DFT results

formula & space group & case & method & theoretical band-gap energy [eV] & experiment \\
\hline
PbSr3S4 & Pm-3m & - & HSE06 & 1.84 & - \\
PbHg4S5 & Imm2 & - & GW (G0W0@r²SCAN) & 1.36 & - \\
TiMoRu3Ir3 & P4mm & - & PBEsol & 0.00 & - \\
Sr4MgSe5 & R-3m & on the lattice of Ca4MgSe5 & PBEsol & 1.58 & - \\
In2SrO4 & P21/m & - & PBEsol & 2.11 & In2SrO4 (tunnel structure, Pnma): band gap 3.6 eV \\
Ga7P5As2 & R3m & - & PBE0+SOC & 2.50 & - \\
SnPd5Se2 & I4/mmm & biaxially strained by +3% in the (001) plane & r²SCAN+D3(BJ)-ATM & 0.00 & - \\
hexagonal BN & - & +1.5% [0001]/[1-100] shear strain & HSE06 & 5.53 & unstrained BN (hexagonal layered, P63/mmc): band gap 6.08 eV (two-photon excitation spectroscopy) \\
Rb3TeH & Pm-3m & - & SG4 & 2.64 & - \\
rutile OsO2 & - & +1.8% [110]/[001] shear strain & LDA & 0.00 & - \\
ZrSn2S6 & R-3 & - & HSE06+D3(BJ) & 1.25 & - \\
Cs2O & Fm-3m & on the lattice of Rb2O & LDA & 1.84 & unstrained Cs2O (R-3m): band gap 1.65 eV (powder, 4.2 K, optical absorption) \\